Task: estimate the DFT (PBEsol) result for Al-site Cd (CdAl) (next to 6 Al, 2 Ir and 6 Pt) in IrPt2NiAl4 [Pmm2] (6.25% Cd doping).
Answer: a-axis length 2.953 Å, b 4.300 Å, c lattice constant 8.653 Å, average distance from the dopant site to its 14 nearest neighbors 2.879 Å and relative change in mean atomic volume 1.661 %

Task: estimate the DFT (PBE) result for B-site P (PB) (site 3 of 4) in Fe3CoB4 [Pm] (25% P doping).
Answer: a-axis length 4.010 Å, b 3.174 Å, c lattice constant 5.411 Å, average distance from the dopant site to its 2 nearest neighbors 2.034 Å and relative change in mean atomic volume 8.748 %

Q: What does DFT (PBEsol) give for a 2D form of HfZrTaSe6?
A: The a-axis length is 3.613 Å, the b is 18.82 Å and the thickness between the outermost atoms is 3.260 Å.

Task: estimate the DFT (PBE) result for rock-salt indium(III) nitride [Fm-3m].
Answer: a-axis length 4.708 Å

Q: What does DFT (PBEsol) give for SnGe4Se2Te3 [Cm]?
A: The a-axis length is 7.306 Å, the b is 4.121 Å and the c lattice constant is 16.96 Å.

Task: estimate the DFT (r2SCAN) result for HfW2TiO8 [Cmmm].
Answer: a-axis length 6.689 Å, b 6.904 Å and c lattice constant 5.902 Å

Task: estimate the DFT (PBE) result for Li substituting for Mg in MgZnO2 [R3m] (under +0.8% of biaxial strain in the (0001) plane ({111} on the underlying cubic axes), 25% Li).
Answer: a-axis length 3.297 Å, c lattice constant 15.74 Å, average distance from the dopant site to its 4 nearest neighbors 2.031 Å and relative change in mean atomic volume -0.528 %

Task: estimate the DFT (PBE) result for Bi substituting for Si (next to 2 Ge, 1 Pb and 1 Si) in PbSi3Ge4 [Pm] (16.7% Bi).
Answer: a-axis length 7.298 Å, b 4.168 Å, c lattice constant 7.228 Å, average distance from the dopant site to its 4 nearest neighbors 2.813 Å and relative change in mean atomic volume 5.321 %

As measured, MgGeO3 (ilmenite, R-3) has a density of 4.97 g/cm³.
Q: What does DFT (PBEsol) give for MgGeO3 [Cm]?
A: The a-axis length is 12.45 Å, the b is 2.982 Å, the c lattice constant is 6.044 Å, the density is 4.423 g cm⁻³, the mean nearest-neighbour (NN) spacing is 1.839 Å and the angle between the a and c axes of the conventional cell is 104.1 degrees.

Q: What does DFT (PBE) give for HfPtSi2 [Pmn21]?
A: The a-axis length is 4.109 Å, the b is 5.774 Å, the c lattice constant is 5.294 Å, the density is 11.36 g cm⁻³, the mean nearest-neighbour (NN) spacing is 2.597 Å and the shortest interatomic distance d_min is 2.539 Å.

In the lab, Pd (Fm-3m) shows a = 3.891 Å.
Q: What does DFT (PBEsol) give for Pd [Fm-3m]?
A: The a-axis length is 3.877 Å.

Q: What does DFT (PBE) give for S-site Se (SeS) in CeAsS [P4/nmm] (25% Se doping)?
A: The a-axis length is 3.977 Å, the c lattice constant is 8.505 Å, the average distance from the dopant site to its 5 nearest neighbors is 2.925 Å and the relative change in mean atomic volume is 2.182 %.